InGaS2, 2D sheet, two layers, turned 180°, S over S by HSE06@PBE → calculated E_gap 2.37 eV
Ga2SeS, 2D sheet, two layers, turned 180°, S over a hollow by HSE06@PBE → calculated E_gap 2.47 eV
InGaSe2, 2D sheet, two layers, turned 180°, Se over Se by PBE+D3 → calculated E_gap 1.09 eV
InScGaAlO6 (space group R3), 1 + 1 superlattice by revPBE → calculated E_gap 3.63 eV
NiPtFe2 (space group P4/mmm), 2 + 2 superlattice by RPBE → calculated E_gap 0.00 eV
SnGeSSe (space group Pm) by hybrid DFT (HSE06) → calculated E_gap 0.98 eV
BiAsSe2Te, sheet, two layers, parallel, Te over Se by DFT (LDA) → calculated E_gap 0.37 eV
AgPd (space group Pmmn), 2 + 2 superlattice by DFT-PBE → calculated E_gap 0.00 eV
CdHgZn2Se2Te2 (space group Pmm2), 2 + 2 superlattice by DFT-PBEsol (remark: doubtful: the gap is so narrow that the bands may be crossed or inverted) → calculated E_gap 0.14 eV
SiGe (space group I-4m2), 3 + 3 superlattice by PW91 → calculated E_gap 0.54 eV [experiment: Si0.5Ge0.5 (alloy, amorphous): optical gap = 1.45 eV (film, hydrogenated a-Si,Ge:H, about 50 at.% Ge, glow discharge, Tauc plot)]
CuAl2S4, 2D sheet, two layers, parallel, S over a deeper S by PBEsol+D3(BJ) → calculated E_gap 0.00 eV
Cd2AsH (space group P4/mmm) by DFT-PBEsol → calculated E_gap 0.00 eV
TaNbW2C2N2 (space group Pmm2), 1 + 1 superlattice by AM05 → calculated E_gap 0.00 eV
Sn2Ge2Se2TeS (space group Pm), 2 + 2 superlattice by rVV10 → calculated E_gap 0.50 eV
InZnSiN3 (space group Cc) by HSE06@PBE → calculated E_gap 2.84 eV
Cd2MgZnS2Se2 (space group P3m1), 3 + 3 superlattice by PBE0@PBE → calculated E_gap 3.04 eV
CoPtNi4Cu2 (space group P3m1), 1 + 1 superlattice by rSCAN → calculated E_gap 0.00 eV
H2Cd2O2BrCl (space group P3m1), 1 + 1 superlattice by DFT-PBEsol → calculated E_gap 1.59 eV
WSeTe, sheet by HSE06@PBE → calculated E_gap 1.92 eV
TiFeSn (space group F-43m) by DFT (r2SCAN) (remark: doubtful) → calculated E_gap 0.00 eV
dibismuth tritelluride, 2D sheet, two layers, turned 180°, Te over Bi by DFT (LDA) → calculated E_gap 0.58 eV
CdPbHg2Se4 (space group P3m1), 1 + 1 superlattice by DFT-PBE → calculated E_gap 0.36 eV
CrFeCN (space group P3m1), 2 + 2 superlattice by BLYP → calculated E_gap 0.00 eV
Al2SbAs (space group P-4m2), 1 + 1 superlattice by HSE06@PBE → calculated E_gap 1.28 eV
zinc silicon nitride (space group P3m1) by HSE06@PBE → calculated E_gap 2.23 eV
hexagonal delafossite copper scandium oxide by DFT-PBE → calculated E_gap 2.35 eV [experiment: CuScO2 (phase not stated): optical gap = 3.3 eV]
Cd3ZnS2Se2 (space group Pm) by HSE06@PBE → calculated E_gap 1.61 eV
iron dibromide, 2D sheet by rev-vdW-DF2 → calculated E_gap 0.00 eV
D0a NbNi3 by PW91 → calculated E_gap 0.00 eV
rock-salt hafnium(IV) carbide by MS2 → calculated E_gap 0.00 eV
Pb2SSe (space group P3m1) by hybrid DFT (HSE06) → calculated E_gap 0.25 eV [experiment: PbS0.5Se0.5 (alloy, Fm-3m): band gap = 0.33 eV (300 K)]
CdHgS2 (space group Pmc21), 1 + 1 superlattice by HSE06@PBE → calculated E_gap 1.23 eV